GAM gives rhombohedral In3AlSbAs3 [R3m, No. 160] a formation energy of 0.00 eV atom⁻¹. r2SCAN gives PbZn3TeSSe2 [Cm] a formation energy of -0.64 eV atom⁻¹. mBEEF gives tetragonal LaRu2SiP [I4mm, No. 107] a formation energy of -1.00 eV atom⁻¹. LDA predicts that trigonal Nb2Fe [P-3m1, No. 164] (on the lattice of Nb2Ru) has a magnetic moment per atom of 0.00 Bohr magnetons per atom. r2SCAN predicts that hexagonal cuprous phosphide [P6322, No. 182] has a D(E) averaged from about 0.2 eV below to about 0.2 eV above EF of 0.329 states/eV per atom. PBEsol+DMFT gives VZn2Al [P4/mmm] a largest long-lived d-shell local moment in the paramagnetic state of 0.308 Bohr magnetons, a highest instantaneous on-site magnetic moment of the d electrons of 1.951 Bohr magnetons and a quasiparticle mass renormalisation of 1.341. r2SCAN predicts that tetragonal RbCsMgCl4 [I4mm, No. 107] has an atomic volume of 30.3 A^3/atom. PBEsol gives rhombohedral CdMg6S7 [R3m, No. 160] a directionally averaged hole effective mass (harmonic mean) of 0.617 m_e, a G_VRH of 18.02 GPa, a Young's modulus (Voigt–Reuss–Hill average) of 49.00 GPa, a stiffness matrix element C11 of 88.75 GPa and a stiffness matrix element C12 of 45.92 GPa. PET-OMAD-S (machine-learned potential) gives tetragonal yttrium orthovanadate [P4/nbm, No. 125] an atomic volume of 11.5 A^3/atom. As measured, YVO4 (I41/amd) has a volume of 13.28 Å³/atom (diffraction). BEEF-vdW gives orthorhombic Cs2KMoBr3F3 [Fmm2, No. 42] (remark: doubtful) a directionally averaged hole effective mass (harmonic mean) of 7.261 m_e. PET-MAD-S 1.6 (machine-learned potential) predicts that tetragonal SrMg2Al2 [I4/mmm, No. 139] (on the lattice of SrMg2In2) (remark: doubtful: it relaxed to a cell whose proportions differ from the given one's by over 8%; without LO-TO splitting) has a top zone-centre optical mode of 247 cm-1. MS-B86bl gives BaCu2Ga [R-3m] a D(E) averaged from about 0.2 eV below to about 0.2 eV above EF of 0.496 states/eV per atom and an avg. Fermi velocity vF of 5.867 10⁵ m/s. r2SCAN predicts that trigonal GeSi6C [P3m1, No. 156] has a lowest zone-centre optic mode frequency (negative when imaginary) of 72.92 cm-1. vdW-DF-cx predicts that monoclinic Ge2Sn2TeSSe2 [Cm, No. 8] has a formation energy of -0.39 eV atom⁻¹. PBEsol gives triclinic SiGeSe4O12 [P-1, No. 2] a theoretical band gap of 4.32 eV. MACE-MPA-0 (machine-learned potential) predicts that SiGe3O8 [P-4] (+2.4% biaxial strain in the (001) plane) has an E(ε) − E(0) of 2.414 meV atom⁻¹ and a mean biaxial stress (tension positive) of 0.978 GPa.